Formula	Symmetry	Case	lab value	Theory	Remark	Result
Ba2SrTi3O9	Pmm2	-	-	PBE	-	volume 13 Å³ per atom
orthorhombic BaPbTi$_2$O$_6$	Imm2	(001) plane strained biaxially by -1.5%, remaining dimensions unchanged	-	r2SCAN	-	calculated band gap 2.6 eV
monoclinic YSc$_2$Al$_3$N$_6$	C2/m	-2% isotropic strain within the (001) plane	-	r2SCAN	-	hole mass (harmonic mean over directions) 0.462 m_e
Na4Cd2CS2	P4/mmm	-	-	PET-OMat-S (machine-learned potential)	-	volume 22 Å³ per atom
CuGeO2	-	sheet	-	LDA	-	formation energy -0.8 eV per atom
orthorhombic SnGe	Fmmm	-	-	PBE	-	volume 24 Å³ per atom
trigonal ZrSn$_2$S$_3$Se$_3$	P3m1	-	-	rev-vdW-DF2	-	formation energy -0.8 eV per atom
rhombohedral FeScO$_3$	R32	in the FeGaO$_3$ lattice	unstrained FeScO3 (R3c): ordered moment 3.71 μB (for Fe, roughly, at 5 K)	PBEsol+U	-	largest spin moment on one atom 4.199 μB
trigonal ScBN$_2$	P3m1	-	-	PBEsol	doubtful	electron effective mass 0.94 electron masses
trigonal Si$_6$GeC$_5$	P31m	-	-	PBE	-	hole mass (harmonic mean over directions) 0.534 m_e
rutile ZnF$_2$	P4$_2$/mnm	-	highest zone-centre phonon 522 cm⁻¹ (polarized Raman scattering at room temperature)	PBEsol	without LO-TO splitting	highest zone-center phonon 506 cm⁻¹
FeCo3Si4	R3	-	-	SevenNet-l3i5 (machine-learned potential)	-	lowest optical phonon at the zone centre (negative if imaginary) 166.3 cm⁻¹
orthorhombic TaWMo$_2$Se$_8$	Pmm2	-1.2% isotropic strain within the (010) plane	-	GFN1-xTB (tight binding)	-	volume 19 Å³ per atom
tetragonal NaAlSi	P4/nmm	under uniaxial strain of +1.5% in the [001] direction	unstrained NaAlSi (P4/nmm): volume 21.03 Å³/atom (diffraction)	vdW-DF-cx	-	volume 21 Å³ per atom
Er2Ni3Ga5	Ibam	-	-	PBE	-	volume 16 Å³ per atom
monoclinic CdMnTe$_2$	Cm	-	CdMnTe2 (alloy, F-43m): band gap 2.2 eV (293 K, optical absorption edge)	mBJ	-	calculated band gap 1.6 eV
monoclinic CdHgBr$_4$	C2/m	in the CdHgCl$_4$ lattice	-	PBEsol0	-	calculated band gap 3.2 eV
tetragonal SrLaFe$_2$O$_6$	P4/mmm	under uniaxial strain of +1% in the [001] direction	-	MACE-MPA-0 (machine-learned potential)	-	volume 12 Å³ per atom
hexagonal SrMg$_2$	P6$_3$/mmc	-	-	r2SCAN+SOC	-	density of states within about 0.4 eV of the Fermi level 0.659 states/eV per atom
α-Tl	-	at a pressure of 3 GPa	Tl (hcp, P63/mmc) at ambient pressure: density 11.85 g/cm³ (298 K)	PBE	-	density 11.91 g/cm³; change in volume -8.375 %
trigonal In$_2$AlSbAs$_2$	P3m1	-	-	MACE-MPA-0 (machine-learned potential)	-	lowest optical phonon at the zone centre (negative if imaginary) 32.57 cm⁻¹
rhombohedral Mg$_2$TiGeO$_6$	R3	(0001) plane strained biaxially by -3%, remaining dimensions unchanged	-	PET-OMAD-S (machine-learned potential)	-	energy relative to the unstrained cell 27.70 meV/atom; mean in-plane stress, positive in tension -15.77 GPa
rhombohedral NaPF$_4$	R$\bar{3}$m	-	-	r2SCAN	doubtful	electron effective mass 2.28 electron masses
Ge2SbGaTe5	P3m1	-1% biaxial strain in the (0001) plane	-	PBE+rVV10L	-	volume 28 Å³ per atom